Simulation summary

| Crystal | Space group | System | experimental value | Functional | Remark | Result |
|---|---|---|---|---|---|---|
| monoclinic CaBiSbO4 | Cm | - | - | HSE06 | - | calculated energy band gap 2.94 eV |
| Ca3Mn6S2I16 | P1 | far pair | - | LDA+U | - | net μ_spin per cell 28 Bohr magnetons; largest on-site spin moment 4.562 Bohr magnetons |
| Mn2GeSe4 | I-42m | - | Mn2GeSe4 (Pnma): volume 23.35 Å³/atom (diffraction) | SevenNet-0 (machine-learned potential) | not the ground state | V/N 27.2 A^3/atom |
| tetragonal Ti4AgGa3 | P4/mmm | - | - | MACE-MPA-0 (machine-learned potential) | - | V/N 16.1 A^3/atom |
| tetragonal Rh2Ni2AsP | P4mm | - | - | LDA | - | V/N 12.1 A^3/atom |
| tetragonal Al4As3Sb | I-42m | As-site P (site 1 of 2), 1 in every 15 substituted | - | rSCAN | doubtful: it includes the strain energy of another functional's geometry | ΔE_sub -0.13 eV |
| cubic Mn2CoAl | F-43m | - | - | AM05 | doubtful: the moment doesn't fit the electron count, so bands are partly filled on this k-mesh | largest on-site spin moment 3.180 Bohr magnetons |
| monoclinic Ca2PbBr6 | C2/m | - | - | r2SCAN+rVV10+SOC | doubtful | harmonic average of the effective mass of holes over crystal directions 1.746 m₀ |
| RuN2 | Pnnm | Au substituting for Ru, 1 in 8 | - | optPBE-vdW | - | density of states within about 0.4 eV of the Fermi energy 0.413 states/eV per atom |
| MgLaCuGa | F-43m | neutral Ga vacancy, 32-atom cell | - | HSE06 | - | density of states within about 0.4 eV of the Fermi energy 0.384 states/eV per atom |
| L12 Ni3Fe | Pm-3m | Cd substituting for Ni, 1 in 24 | - | PBEsol+SOC | doubtful | net μ_spin per cell 36.3 Bohr magnetons |
| hexagonal Nb4AlC2As | P-6m2 | (11-20) facet, 6.4 Å thick | - | PBEsol | - | surface energy σ 2.64 J m-2 |
| orthorhombic AlSiP3 | Pnma | (001) facet, 6.1 Å thick | - | PBEsol | - | ionization potential (IP) 5.17 eV |
| orthorhombic V4AlB5 | Amm2 | - | - | r2SCAN | - | ΔEf -0.64 eV per atom |
| orthorhombic Ta5WRu6 | Immm | - | - | HSE06 | - | ΔEf -0.50 eV per atom |
| tetragonal ZrFe4Si2 | P42/mnm | (100) facet, 10.3 Å thick | - | r2SCAN | doubtful | workfunction 4.52 eV |
| tetragonal Y2TeSe | P4mm | Te-site Cl, 1 in every 8 substituted | - | r2SCAN+SOC | doubtful: it includes the strain energy of another functional's geometry | ΔE_sub -0.05 eV |
| monoclinic Al3AsSb2 | Pm | Al-site Mg (site 4 of 6), 1 in every 12 substituted | - | r2SCAN | - | ΔE_sub 0.33 eV |
| trigonal CoNiCu4 | P3m1 | - | - | EAM (force field) | - | bulk elastic modulus 140 GPa |
| orthorhombic lanthanum iodide (LaI3) | Cmcm | sheet, 3-layer stack | - | r2SCAN+D4 | - | energy of cleavage 0.18 J m-2 |
| cubic PtNiAl2 | Fm-3m | (110) facet, 10.5 Å thick | - | HSE06 | doubtful: it includes the strain energy of another functional's geometry | surface energy σ 1.42 J m-2 |
| monoclinic Sr3Ag2In9 | C2/m | neutral native In interstitial, 28-atom supercell | - | r2SCAN | - | displacement d_max of the most displaced host atom 2.563 Å |
| trigonal LaInAl | P31m | neutral native Al interstitial, 27-atom supercell | - | HSE06 | doubtful: the cells may differ in a second way, such as a distortion that only some of them made, so their differences needn't come from the stated change | density of states within about 0.4 eV of the Fermi energy 0.349 states/eV per atom |
| monoclinic Cd2Mg3HgZn2S8 | C2 | - | - | r2SCAN | - | crystal density 4.024 g/cc; mean distance to the closest neighbouring atom 2.401 Å; a-axis lattice constant 8.036 Å; b-axis lattice constant 11.32 Å; c-axis length 8.037 Å; interaxial angle β in the conventional cell 90.02 degrees |